O$_2$W (Fm$\bar{3}$m) was studied in r2SCAN meta-GGA, where its formation energy equals -1.53 eV/atom. Experimentally, O2W (P21/c) has a formation enthalpy of -563 kJ/mol (298 K).
Mg3HgTe4 (P-43m) was studied in MS2 (remark: doubtful: it includes the strain energy of another functional's geometry), where its formation energy equals -0.75 eV/atom.
Within TM, Al$_2$As$_6$B$_2$GaIn (Pm) (remark: doubtful: it includes the strain energy of another functional's geometry) is found to have a formation energy of -0.04 eV/atom.
CoGe (Pnma) was studied in r2SCAN meta-GGA, where its formation energy equals -0.06 eV/atom.
Within PET-OMat-S (machine-learned potential), ScPd (Cmcm) is found to have a formation energy of -0.86 eV/atom. As measured, ScPd (Pm-3m) has a formation enthalpy of -178.6 kJ/mol, or -0.9255 eV/atom (powder, direct synthesis calorimetry).
Within HSE06 hybrid DFT, RuSc$_6$Se$_2$ (P$\bar{6}$2m) (remark: doubtful: it includes the strain energy of another functional's geometry) is found to have a formation energy of -0.94 eV/atom.
C$_3$Ge$_2$Si$_3$ (C2) was studied in r2SCAN meta-GGA, where its formation energy equals 0.25 eV/atom.
Within r2SCAN meta-GGA, La8Ir3 (R-3) is found to have a formation energy of -0.55 eV/atom.